{"compound": "AlGaIn4Sb6", "space_group": "Pmm2", "method": "r²SCAN+rVV10", "remark": "doubtful", "D(E) averaged from about 0.4 eV below to about 0.4 eV above EF [states/eV per atom]": 0.419}
{"compound": "CsCl-type AlPd", "system": "Ni-for-Pd substitution (Ni_Pd), substituted fraction x = 1/16", "method": "DFT-PBEsol", "D(E) averaged from about 0.4 eV below to about 0.4 eV above EF [states/eV per atom]": 0.343}
{"compound": "In7Sn5", "space_group": "Pmm2", "system": "Al-for-Sn substitution (Al_Sn) (next to 6 In and 6 Sn), 20% Al substitution", "method": "mBEEF", "remark": "doubtful", "D(E) averaged from about 0.4 eV below to about 0.4 eV above EF [states/eV per atom]": 0.439}
{"compound": "In2MgRh", "space_group": "Cmcm", "method": "DFT-PBEsol", "D(E) averaged from about 0.4 eV below to about 0.4 eV above EF [states/eV per atom]": 0.388}
{"compound": "S4TeZr", "system": "neutral Te-on-Zr antisite defect (Te_Zr) in a sheet, calculated in a cell of 36 atoms", "method": "TM", "EA [eV]": 4.74}
{"compound": "GeS4Sc5", "system": "film with its surfaces parallel to the (110) planes, approximately 12 Å thick, {210} in cubic notation, with yttrium replacing the outermost scandium", "method": "hybrid DFT (HSE06)", "D(E) averaged from about 0.2 eV below to about 0.2 eV above EF [states/eV per atom]": 0.381}
{"compound": "strontium orthosilicate", "space_group": "Fddd", "system": "(001) surface, t_film = 9.7 Å", "method": "DFT-PBEsol", "VBM depth below vacuum [eV]": 5.81}
{"compound": "Heusler AlMnRh2", "method": "DFT-PBEsol", "D(E) averaged from about 0.4 eV below to about 0.4 eV above EF [states/eV per atom]": 0.575, "spin polarization around the Fermi energy [%]": 80.02, "largest local spin magnetic moment μ_spin [μ_B]": 3.381}
{"compound": "FeNi5W2", "space_group": "I4/mmm", "method": "DFT (r2SCAN)", "B0 [GPa]": 274}
{"compound": "digallium pentatelluride", "space_group": "I4/m", "system": "Si-for-Te substitution (Si_Te) (4-fold site), substituted fraction x = 1/20", "method": "hybrid DFT (HSE06)", "calculated largest eigenvalue gap in the neighborhood of the Fermi level [eV]": 1.422, "calculated E_LUMO − E_HOMO [eV]": 1.422, "expt.": "Ga2Te5 (I4/m): smallest direct gap 1.36 eV (film, optical absorption corrected for scattering)"}
{"compound": "MgPd8", "space_group": "I4/mmm", "system": "(100) surface, 8.2 Å film", "method": "hybrid DFT (HSE06)", "remark": "doubtful: it includes the strain energy of another functional's geometry", "surface energy per unit area [J m⁻²]": 1.58}
{"compound": "LaAlSi2", "space_group": "P-3m1", "system": "(11-20) surface, 8.3 Å film", "method": "DFT (r2SCAN)", "surface energy per unit area [J m⁻²]": 0.97}
{"compound": "BaBiClI5Li", "space_group": "P1", "method": "DFT-PBEsol", "Hill-averaged shear modulus GH [GPa]": 5.62, "VRH-averaged elastic modulus E [GPa]": 14.71, "highest Γ-point phonon frequency of the simulation cell [cm-1]": 261.6, "mixing energy relative to LiBaBiCl6 and LiBaBiI6 in the P312 structure [meV atom⁻¹]": -1.46, "νH": 0.308, "longitudinal wave velocity of the polycrystalline aggregate [km s⁻¹]": 2.037}
{"compound": "C4Hf3NZr2", "space_group": "R-3m", "system": "neutral Hf monovacancy (V_Hf) (site 1 of 2), calculated in a cell of 30 atoms", "method": "rMS-RPBEl", "remark": "doubtful: the cell's symmetry or starting geometry may have kept it from a lower structure", "D(E) averaged from about 0.4 eV below to about 0.4 eV above EF [states/eV per atom]": 0.256}
{"compound": "O4TiV", "space_group": "Pmma", "system": "(100) surface, t_film = 7.6 Å", "method": "HISS", "largest local spin magnetic moment μ_spin [μ_B]": 0.901}
{"compound": "In4Al3P7", "space_group": "R3m", "system": "neutral O interstitial, 42-atom cell, from the pure elements", "method": "DFT (LDA)", "remark": "doubtful: it includes the strain energy of another functional's geometry", "formation energy [eV]": -2.94}
{"compound": "AgAs4Ba4Cu2Li", "space_group": "Cm", "method": "TASK", "calculated VBM–CBM gap [eV]": 0.86}
{"compound": "Pd7Ta", "space_group": "C2/m", "system": "Li-for-Pd substitution (Li_Pd) (next to 8 Pd and 4 Ta), substituted fraction x = 1/28", "method": "DFT (r2SCAN)", "unit-cell edge length a [Å]": 5.608, "b lattice parameter [Å]": 5.607, "c-axis lattice parameter [Å]": 8.144, "average distance from the dopant site to its 12 nearest neighbors [Å]": 2.712, "relative change in volume per atom [%]": -0.402}
{"compound": "AcBiCs2Te4", "space_group": "P2/m", "method": "MACE-MPA-0 (machine-learned potential)", "V/N [Å^3/atom]": 44.3}
{"compound": "AlAsSe3", "space_group": "C2/m", "system": "neutral Se monovacancy (V_Se) (next to 3 Al), calculated in a cell of 30 atoms", "method": "r²SCAN+D3(BJ)", "mean radial shift ⟨Δr⟩ of the defect's first neighbours (negative if inward) [Å]": 0.492, "maximum host-atom displacement [Å]": 0.796}
{"compound": "Ag2Cu", "space_group": "P3m1", "system": "Zn-for-Ag substitution (Zn_Ag) (site 3 of 6), substituted fraction x = 1/24", "method": "DFT-PBEsol", "ΔE_sub [eV]": -0.26}
{"compound": "Al2Cu2IrPtTi2", "space_group": "P-4m2", "system": "neutral Cu monovacancy (V_Cu) (site 1 of 2), calculated in a cell of 32 atoms", "method": "HISS", "D(E) averaged from about 0.4 eV below to about 0.4 eV above EF [states/eV per atom]": 0.440}
{"compound": "As2CaCd3N2Zn2", "space_group": "Pm", "method": "DFT (r2SCAN)", "D(E) averaged from about 0.4 eV below to about 0.4 eV above EF [states/eV per atom]": 0.102}
{"compound": "SiY3", "space_group": "Pnma", "method": "DFT-PBEsol", "V/N [Å^3/atom]": 26.7}